First-principles data

Crystal & Symmetry & System & Functional & Remark & Result & lab value \\
\hline
Sn3ZnO4 & - & sheet & PBE & doubtful & ionization potential 5.32 eV & - \\
Mg$_3$CdTe$_4$ & No. 8 & - & PBEsol & - & hole mass (harmonic mean over directions) 0.357 m_e; shear modulus (Hill average) 11.62 GPa; Young's modulus (Hill average) 31.60 GPa; Poisson's ratio (Hill average) 0.360; longitudinal speed of sound in a polycrystal 3.513 km/s & - \\
TiSiN$_2$O & No. 4 & biaxially strained by +1.5% in the (001) plane & LDA & - & energy relative to the unstrained cell 3.095 meV/atom; mean in-plane stress, positive in tension 2.564 GPa & - \\
GaSrGeH & No. 156 & biaxially strained by +2% in the (10$\bar{1}$0) plane & r²SCAN & - & volume 19.9 Å³ per atom & - \\
Mg2Zn2SeTe3 & Pm & +3% biaxial strain in the (001) plane & GLLB-SC & - & mean electron mass 0.14 electron masses & - \\
δ′-NbN & P63/mmc & -1% biaxial strain in the (10-10) plane & PET-OMAD-S (machine-learned potential) & - & lowest optical phonon at the zone centre (negative if imaginary) 183.9 cm⁻¹ & - \\
InBAs2 & R3m & - & rSCAN & - & density of states within about 0.2 eV of the Fermi level 0.052 states/eV per atom & - \\
SnWNi$_2$ & No. 225 & - & SevenNet-l3i5 (machine-learned potential) & - & bulk modulus 205 GPa & - \\
NbLa$_3$O$_7$ & No. 63 & biaxially strained by +3% in the (001) plane & PET-OMat-S+D3(BJ) (machine-learned potential) & - & volume 15.6 Å³ per atom & unstrained NbLa3O7 (Cmcm): volume 15.01 Å³/atom (diffraction) \\
InTlNa$_2$ & No. 216 & - & PET-OMat-S (machine-learned potential) & - & lowest optical phonon at the zone centre (negative if imaginary) 63.04 cm⁻¹ & - \\
aluminum indium gallium selenide (Al2InGaSe6) & R3 & - & r2SCAN+rVV10 & - & mean electron mass 0.07 electron masses & - \\
Sn$_3$CuAu$_2$ & No. 193 & biaxially strained by +1% in the (0001) plane & r²SCAN & - & density of states within about 0.4 eV of the Fermi level 0.336 states/eV per atom & - \\
boron phosphide & No. 42 & - & r2SCAN+rVV10 & - & energy relative to the wurtzite structure 415.7 meV/atom & - \\
AlFeO$_3$ & No. 155 & under 2 GPa & PBEsol & - & calculated band gap 0.72 eV & - \\
Al$_3$GaAs$_4$ & No. 38 & biaxially strained by -2.4% in the (100) plane & PET-MAD-S 1.6 (machine-learned potential) & without LO-TO splitting & top optical phonon 393 cm⁻¹ & - \\
PbCaZrSnO6 & F-43m & - & PBEsol & - & energy of formation -2.33 eV per atom & - \\